Simulation summary

Within r²SCAN, tetragonal SiGe2N4 in I-42d is found to have an a-axis length of 6.728 Å and a c of 6.610 Å.
A Sb substitutional on Te in trigonal Mo2Se3Te in P-3m1 (on 1 of 6 sublattice sites) was studied in PBE+D3(BJ), where its a-axis length equals 3.323 Å, its c equals 25.90 Å, its doped-site bond distance d_avg, averaged over the 3 nearest neighbours equals 2.781 Å and its change in average atomic volume equals -0.735 %.
Pb2SSe in R-3m was studied in GGA-PBE, where its a-axis length equals 4.316 Å, its c equals 21.14 Å, its density equals 7.675 g/cm3, its average nearest-neighbor distance equals 3.033 Å and its shortest interatomic distance equals 3.013 Å.
Within r²SCAN, a Cd substitutional on Al in tetragonal AlLiSi in P4/nmm (dopant: Cd, 25%) is found to have an a-axis length of 4.014 Å, a c of 6.791 Å, a doped-site bond distance d_avg, averaged over the 12 nearest neighbours of 2.887 Å and a change in average atomic volume of 2.619 %.
Se substituting for Te (next to 4 Zn) in MgZn2Te3 in P3m1 (1 in 12) was studied in GGA-PBEsol, where its a-axis length equals 4.337 Å, its c equals 10.74 Å, its doped-site bond distance d_avg, averaged over the 4 nearest neighbours equals 2.510 Å and its change in average atomic volume equals -1.698 %.
Br substituting for Cl in CaCl2 in Fm-3m (1 in 32) was studied in r²SCAN, where its a-axis length equals 6.717 Å, its doped-site bond distance d_avg, averaged over the 4 nearest neighbours equals 2.995 Å and its change in average atomic volume equals 0.661 %.
Experimentally, Al2Ru (Fddd) has a = 8.011, b = 4.716, c = 8.788 Å (orthorhombic TiSi2 type, ceramic, powder XRD, on the paper's own axes). Within r²SCAN, TiSi2-type Al2Ru is found to have an a-axis length of 4.706 Å, a unit-cell edge length b of 7.979 Å and a c of 8.783 Å.
Within PBE+D3(BJ), monoclinic SnTiZrSe6 in Cm is found to have an a-axis length of 19.50 Å, a unit-cell edge length b of 3.697 Å, a c of 5.935 Å, a density of 5.679 g/cm3, an average nearest-neighbor distance of 2.612 Å and a conventional unit cell angle β of 90.68 °.
A Sb substitutional on Sn in rhombohedral Sn2RbKO3 in R-3m (on 1 of 8 sublattice sites) was studied in GGA-PBEsol, where its a-axis length equals 6.019 Å, its c equals 14.54 Å, its doped-site bond distance d_avg, averaged over the 3 nearest neighbours equals 1.997 Å and its change in average atomic volume equals -1.685 %.
Within GGA-PBEsol, a Te substitutional on As (site 2 of 3) in monoclinic Al2PAs in Cm (on 1 of 18 sublattice sites) is found to have an a-axis length of 20.47 Å, a unit-cell edge length b of 3.950 Å, a c of 6.827 Å, a doped-site bond distance d_avg, averaged over the 4 nearest neighbours of 2.676 Å and a change in average atomic volume of 0.433 %.
Within PBE+D3(BJ), a Ge substitutional on Sb (site 2 of 2) in trigonal Bi2PbSb2Te7 in P3m1 (on 1 of 6 sublattice sites) is found to have an a-axis length of 4.339 Å, a c of 23.65 Å, a doped-site bond distance d_avg, averaged over the 6 nearest neighbours of 3.063 Å and a change in average atomic volume of -0.773 %.
Within GGA-PBEsol, rhombohedral RuLaSr2O6 in R-3 (remark: not the ground state) is found to have an a-axis length of 5.998 Å and a c of 13.97 Å.
cubic NiHfGe in F-43m was studied in GGA-PBE, where its a-axis length equals 5.858 Å, its density equals 10.23 g/cm3, its average nearest-neighbor distance equals 2.537 Å and its average distance from Ge to its 4 nearest neighbors equals 2.537 Å.
Within LDA, a Pd substitutional on Ir (site 2 of 5) in orthorhombic Al8Co3Ir5 in Amm2 (dopant: Pd, 10%) is found to have an a-axis length of 2.927 Å, a unit-cell edge length b of 5.837 Å, a c of 23.32 Å, a doped-site bond distance d_avg, averaged over the 8 nearest neighbours of 2.569 Å and a change in average atomic volume of 0.272 %.
hexagonal TaHfN2 in P-6m2 was studied in GGA-PBEsol, where its a-axis length equals 3.017 Å, its c equals 5.508 Å, its density equals 14.82 g/cm3, its average nearest-neighbor distance equals 2.207 Å and its shortest interatomic distance equals 2.193 Å.
When TiSi (Pnma) is measured, the density is 4.21 g/cm³ (X-ray). orthorhombic TiSi in Cmmm was studied in GGA-PBEsol, where its a-axis length equals 3.619 Å, its unit-cell edge length b equals 4.135 Å, its c equals 3.787 Å, its density equals 4.452 g/cm3, its average nearest-neighbor distance equals 2.619 Å and its shortest interatomic distance equals 2.619 Å.